Simulation summary

Compound  Space group  Case  Theory  Remark  Atomic volume [Å³ per atom]  measured
YSc2InN4  I-4m2  +2% biaxial strain in the (001) plane  MACE-MPA-0+D3(BJ) (machine-learned potential)  -  12.7  -
TaW  Cmmm  under uniaxial strain of -3% in the [010] direction  EAM (force field)  -  16.6  -
Bi2Te2Se  R-3m  -1% (0001) biaxial strain  PBE+D3(BJ)  -  31.4  -
Cu2HgSnSe4  I-4  +2% (001) biaxial strain  PBE  -  26.0  unstrained Cu2HgSnSe4 (I-42m): volume 24.25 Å³/atom (diffraction)
cubic barium titanium oxide  -  -  PET-OMAD-S (machine-learned potential)  -  12.6  volume 13.61 Å³/atom (diffraction)
WMoO6  Cmcm  -  PBE  -  14.4  -
IrRhCu6  P-6m2  -  LDA  -  11.7  -
Zn7Se2Te5  R3m  -2.4% (0001) biaxial strain  Stillinger-Weber (force field)  -  26.0  -
Ga3P2Sb  P3m1  -  r²SCAN  -  23.1  -
Cu3Zn2  R-3m  +1.5% (0001) biaxial strain  PBE  -  13.2  -
beta-Si3N4  P63/m  -  PET-OMAD-S (machine-learned potential)  -  10.5  volume 10.39 Å³/atom (200 K, diffraction)
PbSiBi2  P3m1  -  PBE  -  29.9  -
Ti2TaMoAl12  P4/mmm  -  EAM (force field)  doubtful: it relaxed to a cell whose proportions differ from the given one's by over 8%  16.9  -
Si3CGe2  P3m1  +3% (0001) biaxial strain  SCAN  -  18.4  -
Al (aluminium)  -  -  RPBE  -  16.3  volume 16.60 Å³/atom (diffraction)
2H-gallium(III) antimonide  -  -  PBE  -  30.0  -
Cr6AlSi  Pm-3  -  PBE  -  11.8  -
HfTi3O8  Cm  -1.2% biaxial strain in the (010) plane  SevenNet-l3i5+D3(BJ) (machine-learned potential)  -  12.5  -
NaLiS2  P63/mmc  -  r²SCAN  -  19.3  -
elpasolite dipotassium sodium aluminum hexafluoride  -  +1% (110) biaxial strain  PBEsol  -  13.6  unstrained K2NaAlF6 (Fm-3m): volume 13.36 Å³/atom (diffraction)
Hf2TaS3Se3  P3m1  -1.2% (0001) biaxial strain  PBE+D3(BJ)  -  21.4  -
wurtzite beryllium sulphide  P6_3mc  -  LDA  -  13.9  -
wurtzite CdSe  P63mc  -  PET-MAD-S 1.6 (machine-learned potential)  -  28.8  volume 28.05 Å³/atom (diffraction)
cubic lead hafnium oxide  Pm-3m  Pmmm initial structure  PBEsol  -  13.9  PbHfO3 (Pbam): volume 14.12 Å³/atom (diffraction)